| crystal | space group | case | method | remark | result | observed |
|---|---|---|---|---|---|---|
| In₄Al₂As₃Sb₃ | Cm | - | PET-MAD-S 1.6 (machine-learned potential) | - | mean atomic volume 29.6 Å³/atom | - |
| Sb₈Se₆Te₅S | - | atomically thin sheet | PBE | doubtful: it includes the strain energy of another functional's geometry | formation enthalpy -0.11 eV atom⁻¹ | - |
| TiWC | P3m1 | - | PBE | - | a-axis lattice constant 3.008 Å; c 4.833 Å; density 10.68 g cm⁻³; mean NN distance 2.122 Å; minimum atomic pair distance r_min 2.117 Å | - |
| Si2Ge3C7 | Cm | - | PBEsol | - | formation enthalpy 0.65 eV atom⁻¹ | - |
| Heusler TiCo₂Sn(110) slab | - | d_slab = 6.4 Å | LDA | doubtful: it includes the strain energy of another functional's geometry | E_surf 1.96 J m-2 | - |
| SnGe₂N₄(010) slab | P2₁/m | d_slab = 8.1 Å | PBEsol | - | ionization potential (IP) 5.82 eV | - |
| Ru(0001) slab | - | d_slab = 4.3 Å | r2SCAN | doubtful: it includes the strain energy of another functional's geometry | E_surf 2.69 J m-2 | - |
| rhombohedral Al₄C₃(112̄0) slab | - | d_slab = 6.7 Å | PBE+D3(BJ) | - | calculated E_gap 1.44 eV | bulk Al4C3 (R-3m): band gap 2.3 eV (single crystal, optical absorption) |